First-principles data

hybrid DFT (HSE06) gives LiPd2 [Fd-3m, No. 227] a theoretical bandgap energy of 0.00 eV. hybrid DFT (HSE06) predicts that alpha-molybdenum diboride [P6/mmm, No. 191] (+3% biaxial strain in the (11-20) plane, other dimensions held) has a theoretical bandgap energy of 0.00 eV. In experiments on unstrained MoB2 (hexagonal, P6/mmm), the band gap is 0 eV (metallic, no gap). HSE12 predicts that In4AsSb3 [Pmm2, No. 25] has a theoretical bandgap energy of 0.35 eV. B3PW91 gives C11H13ClN2O [P-1, No. 2] (+0.5% uniaxial strain along [100]) a theoretical bandgap energy of 4.57 eV. GLLB-SC predicts that sanmartinite (zinc tungstate) has a theoretical bandgap energy of 4.93 eV. MS-PBEl gives Fe2MnNi [Fm-3m, No. 225] (on the lattice of Fe2MnPt) a theoretical bandgap energy of 0.00 eV. DFT (PBEsol) gives ScCr4C4 [I4/m, No. 87] (at 4 GPa) a theoretical bandgap energy of 0.00 eV. GFN1-xTB (tight binding) gives TaNb2MoS8 [Pmm2, No. 25] (+1% uniaxial strain along [100]) a theoretical bandgap energy of 0.00 eV. r2SCAN-L predicts that AuSnSb [P3m1, No. 156] has a theoretical bandgap energy of 0.00 eV. hybrid DFT (HSE06) gives Cr3W6Ta2 [C2/m, No. 12] a theoretical bandgap energy of 0.00 eV. optPBE-vdW predicts that HfGe3O8 [P-1, No. 2] (P-1 order with 46% unlike pairs) has a theoretical bandgap energy of 2.74 eV. hybrid DFT (HSE06) predicts that WInO4 [P-3m1, No. 164] has a theoretical bandgap energy of 5.21 eV. DFT (LDA) gives YRu2BP [Cmcm, No. 63] a theoretical bandgap energy of 0.00 eV. HSE06@PBE gives orthorhombic cesium lead tribromide [Pnma, No. 62] (-1.5% biaxial strain in the (010) plane) a theoretical bandgap energy of 3.55 eV. vdW-DF2 gives 1T-PtSe2 [P-3m1] (+5.4% shear strain between [1-100] and [11-20]) a theoretical bandgap energy of 0.00 eV. In experiments on PtSe2 (1T, P-3m1), the band gap is 0.62 eV (film, bilayer, scanning tunneling spectroscopy). DFT (r2SCAN) predicts that ZnSiBiSb [I2_12_12_1, No. 24] (remark: doubtful: the gap is so narrow that the bands may be crossed or inverted) has a theoretical bandgap energy of 0.13 eV. WC predicts that Zr4FeCo [I422] has a theoretical bandgap energy of 0.00 eV. HSE06+D3(BJ) predicts that nitrogen [P-1, No. 2] has a theoretical bandgap energy of 9.01 eV. Experiment gives N2 (Pa-3) an optical gap of 8.5 eV (film, 6 K, VUV absorption). B3PW91 predicts that strontium molybdate [I4_1/amd, No. 141] has a theoretical bandgap energy of 5.85 eV. HSE06+D3 predicts that tetradymite-type Bi2Te2Se [R-3m] (+4.5% uniaxial strain along [11-20]) has a theoretical bandgap energy of 0.38 eV. As measured, unstrained Bi2Te2Se (kawazulite, rhombohedral tetradymite-type, R-3m) has a band gap of 0.3 eV (single crystal, 295 K, infrared reflectance with Kramers-Kronig analysis). HSE12s predicts that Zr10MnW [P-1, No. 2] has a theoretical bandgap energy of 0.00 eV. revM06 predicts that rock salt yttrium mononitride has a theoretical bandgap energy of 2.74 eV. As measured, YN (Fm-3m) has a band gap of 1.5 eV. DFT (LDA) gives NbRh4Al5 [P4/mmm, No. 123] a theoretical bandgap energy of 0.00 eV. hybrid DFT (HSE06) predicts that ZrSn3S7Te [P3m1, No. 156] (+0.8% uniaxial strain along [1-100]) has a theoretical bandgap energy of 0.00 eV.